* NaSnP(11-20) slab in No. 186, 5.8 Å film: HSE06@PBE calculated band gap 1.45 eV [experiment: bulk NaSnP (P63mc): band gap = 0.95 eV (powder, diffuse reflectance)]
* HfZrTiGeO8 in P2: r2SCAN calculated band gap 3.54 eV